Simulation summary

We ran r2SCAN+U on monoclinic niobium vanadium oxide (NbV3O8) (No. 8) and found that its magnetic moment is 0.00 μB per atom.
We ran DFT-r2SCAN on rhombohedral Na3LaTa4O12F2 (No. 166) and found that its shear elastic modulus is 97 GPa and its tensile modulus is 238 GPa.
We ran DFT-PBEsol on orthorhombic copper chromium oxide (CuCrO4) (No. 63) and found that its maximum local magnetic moment is 0.58 Bohr magnetons, its volume magnetization μ0M is 0.17 T, its magnitude of the spin polarisation P at the Fermi energy is 91 % and its magnetic energy difference ΔE = E_other − EFM (lowest-energy other order) is 12 meV per magnetic atom.
When orthorhombic calcium zinc silicide (Ca2Zn5Si) (No. 38) is calculated with DFT-r2SCAN, the ΔEf is -0.32 eV per atom.
When the (110) surface of tetragonal niobium nickel phosphide (Nb5Ni4P4) (No. 87) (non-spin-polarized) is calculated with DFT-r2SCAN, the surface formation energy is 2.09 J m-2.
When interstitial H in rhombohedral zinc beryllium sulfide (Zn3BeS4) (No. 160) is calculated with r2SCAN, against HSE06's band edges, the donor ionization energy is 2.10 eV, the depth of the deepest CTL from the closest band edge is 1.72 eV, the acceptor CTL w.r.t. VBM is 1.72 eV and the formation energy of H_i⁺ at the VBM is 0.47 eV.
We ran r2SCAN+U on a neutral O-site vacancy in tetragonal zinc manganese tin oxide (ZnMnSnO4) (No. 91) (O-rich growth conditions) and found that its formation energy E_f is 4.32 eV.
When the (201) surface of Nb2FeB2 (P4/mbm) is calculated with DFT-r2SCAN, the surface formation energy is 3.01 J m-2.
When cubic nickel iron oxide (Ni2FeO4) (No. 227) (double counting: following, kelvin: 1000) is calculated with r2SCAN+DMFT at 1000 K, paramagnetic, the paramagnetic DMFT band gap is 0.0 eV, the largest persistent on-site moment along one axis in the paramagnetic DMFT solution is 4.42 Bohr magnetons and the maximum instantaneous local moment along a single axis (DMFT) is 4.49 Bohr magnetons.
We ran DFT-r2SCAN on monoclinic K3NpO4(O2) (No. 14) and found that its bulk elastic modulus is 31 GPa.
When a (114)-oriented tetragonal intermetallic Fe7Ga surface (No. 139) is calculated with DFT-r2SCAN, the surface formation energy is 2.30 J m-2.
When triclinic LiCa7(O2)8 (No. 1) is calculated with r2SCAN0, the ΔEf is -1.94 eV per atom.
We ran DFT-HSE06 on monoclinic InAsTe3 (No. 11) and found that its calculated smallest direct band-gap energy Eg,dir is 0.43 eV, its calculated band gap including spin-orbit coupling is 0.12 eV, its density is 6.11 g/cm3 and its formation energy with respect to competing phases is 51 meV per atom.
When orthorhombic intermetallic CeCoAl4 (No. 51) is calculated with DFT-r2SCAN, the average volume per atom is 17.5 Å3/atom.
When interstitial H in orthorhombic thorium palladium arsenide (Th3Pd6As5) (No. 59) is calculated with DFT-r2SCAN, the H–host binding energy for a single guest atom is -0.04 eV, the V(host + one H atom) − V(host) is 3.7 Å^3 and the total magnetic moment of the cell with one extra H atom relative to the pristine cell is 0.00 Bohr magnetons.
We ran DFT-r2SCAN on CoCu (R-3m) and found that its ΔEf is 0.12 eV per atom.
When orthorhombic gallium zirconium nitride (GaZr6N4) (No. 63) is calculated with DFT-PBEsol, the magnetic moment is 0.00 μB per atom.
We ran BEEF-vdW, on RPBE's structures on the (0001) surface of PdTe2 (P-3m1) and found that its O adsorption energy (BEEF-vdW) is 1.63 eV, its BEEF-vdW adsorption energy of OOH is 3.97 eV and its oxygen adsorption energy minus OOH adsorption energy calculated with the BEEF-vdW functional is -2.34 eV.
When rhombohedral copper aluminum chromium sulfide (CuAl2Cr3S8) (No. 160) is calculated with DFT-r2SCAN, the density is 3.59 g/cm3, the formation energy with respect to competing phases is -4 meV per atom and the cohesive energy per atom is 4.33 eV per atom.
When monoclinic zirconium tantalum carbide (ZrTa5C5) (No. 12) is calculated with DFT-r2SCAN, the average volume per atom is 12.2 Å3/atom.
When monoclinic calcium gadolinium ruthenium oxide (Ca2GdRuO6) (No. 12) is calculated with r2SCAN+rVV10, the average volume per atom is 13.0 Å3/atom.
When orthorhombic rubidium silver zirconium sulfide (Rb2Ag2ZrS4) (No. 21) is calculated with r2SCAN+rVV10, the ΔEf is -1.19 eV per atom.
We ran DFT-r2SCAN on cubic intermetallic Mg2RuGa (No. 225) and found that its ΔEf is -0.02 eV per atom.
We ran DFT-PBEsol on rhombohedral scandium titanium tungsten boride (Sc8Ti9WB36) (No. 166) and found that its density is 4.69 g/cm3, its formation energy with respect to competing phases is 2 meV per atom and its electronic density of states at the Fermi level N(EF) is 0.21 per eV per atom.
When NaY(PO4)F (C2/m) is calculated with r2SCAN+U, at the ground state's structure, the estimated EC − E_5d(Ce³⁺) is 1.06 eV.
We ran r2SCAN+D4 on Ac4Ir2I (R-3m) and found that its magnetic moment is 0.00 μB per atom.
When Ba2VSi2O8 (P4bm) is calculated with DFT-r2SCAN, the bulk elastic modulus is 90 GPa.
We ran r2SCAN+rVV10 on UBr3F (C2/m) and found that its ΔEf is -2.18 eV per atom.
We ran r2SCAN+U+rVV10 on monoclinic CrP3O9 (No. 9) and found that its average volume per atom is 11.9 Å3/atom. In experiments on it, the volume is 11.93 Å³/atom (diffraction).
When monoclinic Mg3VIn8Sn4As16 (No. 8) is calculated with r2SCAN+rVV10, the ΔEf is -0.33 eV per atom.
We ran DFT-r2SCAN on the (10-12) surface of hcp Tm (P63/mmc) and found that its surface formation energy is 1.18 J m-2.
We ran DFT-r2SCAN on tetragonal ordered ZnTe0.5S0.5 (No. 122) and found that its shear elastic modulus is 30 GPa and its tensile modulus is 78 GPa.